DFT results

Calculations on Y2IrGa3 [Cm] with DFT-r2SCAN yield a V/N of 19.7 Å3/atom.
With DFT-r2SCAN, we obtain for ordered Mg₀.₇₅Zn₀.₂₅O [#221] a V/N of 9.4 Å3/atom.
With DFT-HSE06, we obtain for Ca3Al2As4 [C2/c] a V/N of 24.3 Å3/atom.
Calculations on Ti3TlN [Pm-3m] with DFT-PBEsol yield a V/N of 14.4 Å3/atom.
With DFT-PBEsol, we obtain for Bi4 La5 Se1 [#71] a V/N of 33.7 Å3/atom.
With r2SCAN+rVV10, we obtain for Th4SiBi3 [P2/c] a V/N of 32.2 Å3/atom.
With DFT-r2SCAN, we obtain for Hf3TiN2 [Amm2] a V/N of 14.6 Å3/atom.
With DFT-r2SCAN, we obtain for Pd5 V4 [#139] a V/N of 14.4 Å3/atom.
Calculations on defect chalcopyrite CdAl2S4 [I-4] with r2SCAN+rVV10 yield a V/N of 22.3 Å3/atom. When it is measured, the volume is 22.82 Å³/atom (diffraction).
Calculations on Bi3TeS2 [P-3m1] with r2SCAN+D4 yield a V/N of 30.1 Å3/atom.
With rev-vdW-DF2, we obtain for AlS [P63/mmc] a V/N of 21.8 Å3/atom.
Calculations on VMnCoGa [F-43m] (no spin) with DFT-r2SCAN yield a V/N of 11.5 Å3/atom.
Calculations on Al3 Cu1 Nb2 [#166] with DFT-r2SCAN yield a V/N of 15.1 Å3/atom.
With DFT-r2SCAN, we obtain for Gd2PdP2 [P63/mmc] a V/N of 21.1 Å3/atom.
With DFT-r2SCAN, we obtain for fluorite-type cobalt disilicide [#225] a V/N of 12.5 Å3/atom. In the lab, CoSi2 (Fm-3m) shows a volume of 12.87 Å³/atom (diffraction).
Calculations on Mg2W3O8 [P63mc] with r2SCAN+U yield a V/N of 11.1 Å3/atom.